With MACE-MPA-0 (machine-learned potential), we obtain for NiAg (space group No. 187) a K_0 of 120 GPa.
Calculations on ThRu2Sn2 (space group No. 139) with PBEsol yield a K_0 of 141 GPa.
With SevenNet-l3i5 (machine-learned potential), we obtain for PdNiIn2Sn4 (space group No. 164) a K_0 of 55 GPa.
With PET-OMat-S (machine-learned potential), we obtain for Zr2VC (space group No. 194) a K_0 of 119 GPa.
With PET-OMat-S (machine-learned potential), we obtain for HgCdSeTe (space group No. 119) a K_0 of 38 GPa.
Calculations on Ag6Al5GaO12 (space group No. 162) with MACE-MPA-0 (machine-learned potential) yield a K_0 of 155 GPa.
Calculations on CdSc2O4 (space group No. 227) (lattice parameters set to CdIn2O4 values) with PBE yield a K_0 of 97 GPa.
With PBE+D3(BJ), we obtain for TaMoS2Se2 (space group No. 187) a K_0 of 56 GPa.
Calculations on Cu2PtNi (space group No. 156) with SevenNet-0 (machine-learned potential) yield a K_0 of 173 GPa.
With rigid-ion Morse (force field), we obtain for Mg4GeSiO8 (space group No. 216) a K_0 of 174 GPa.
Calculations on Bi2ScAlO6 (space group No. 146) with MACE-MPA-0 (machine-learned potential) yield a K_0 of 94 GPa.
With PET-OMat-S (machine-learned potential), we obtain for TiAlB4 (space group No. 47) a K_0 of 218 GPa.
Calculations on As5P3O12 (space group No. 1) with SevenNet-0+D3(BJ) (machine-learned potential) (remark: doubtful: it relaxed to a cell whose proportions differ from the given one's by over 8%) yield a K_0 of 14 GPa.
With PBE, we obtain for 2H-metallic silver a K_0 of 90 GPa. When Ag (Fm-3m) is measured, the bulk modulus is 104 GPa (single crystal, 300 K, ultrasonic pulse-echo).
Calculations on columbium (space group No. 229) with TPSS yield a K_0 of 179 GPa. When it is measured, the bulk modulus is 171.8 GPa (single crystal, from measured elastic constants).
With r²SCAN, we obtain for LaO (space group Fm-3m) a K_0 of 135 GPa.